Calculated properties

| formula | symmetry | system | theory | volume [Å³ per atom] | experiment |
|---|---|---|---|---|---|
| VTaS5 | I4mm, #107 | - | GGA-PBEsol | 30.9 | - |
| TaWCu6 | P4/mmm | - | PET-OMat-S (machine-learned potential) | 13.6 | - |
| AgCaGe | P-62m, #189 | - | GGA-PBEsol | 20.7 | - |
| TiNbH4 | R-3m | - | PET-OMat-S (machine-learned potential) | 7.6 | - |
| Ga2NP | P3m1, #156 | ε_[0001] = +1.2%, uniaxial | r²SCAN | 15.7 | - |
| anti-ThCr2Si2-type Er2BiO2 | I4/mmm | - | GGA-PBEsol | 19.8 | - |
| Nb2TaCN2 | P-6m2, #187 | - | LDA | 10.7 | - |
| trigonal Se | P3221 | -0.5% biaxial strain in the (0001) plane | r2SCAN+rVV10 | 26.6 | unstrained Se (P3221): volume = 27.10 Å³/atom (diffraction) |
| ZrGeO4 | P2/c | - | GGA-PBE | 12.7 | ZrGeO4 (I41/a): volume = 10.41 Å³/atom (diffraction) |
| Pt2Fe3Re3 | Amm2, #38 | ε_[001] = -4.5%, uniaxial | GGA-PBEsol | 13.0 | - |
| AgZnPt2 | P4/mmm, #123 | - | GGA-PBE | 15.7 | - |
| Al2TiHf3C2 | P3m1, #156 | under biaxial strain of -1.5% in the (10-10) plane | PET-MAD-S 1.6 (machine-learned potential) | 15.4 | - |
| Hf2SrBaO6 | P4/mmm, #123 | - | GGA-PBE | 14.6 | - |
| Rb2GeSe3 | C2/m | - | GGA-PBEsol | 33.9 | volume = 33.99 Å³/atom (diffraction) |
| Ta3HfC4 | Pm-3m, #221 | - | RPBE | 11.7 | - |
| NaAsNI | R3m, #160 | - | r²SCAN | 19.4 | - |
| MnAg2SiO5 | P4/nmm, #129 | - | PBE+U | 12.7 | - |
| NbTa2C3 | P-62c, #190 | - | r²SCAN | 12.2 | - |
| PtWTa2Si4 | Pm, #6 | - | GGA-PBE | 15.2 | - |
| SnPdAg2 | P4/nmm, #129 | - | GGA-PBEsol | 17.3 | - |
| TaNbBi2 | Cm | - | PET-OMat-S (machine-learned potential) | 23.3 | - |
| argutite (germania) | - | - | rigid-ion Morse (force field) | 9.4 | volume = 9.26 Å³/atom (diffraction) |
| V3Nb2HfN6 | P3m1, #156 | ε_[11-20] = +2%, uniaxial | GGA-PBE | 10.0 | - |
| FeCuSbAs | P3m1 | - | GGA-PBE | 17.2 | - |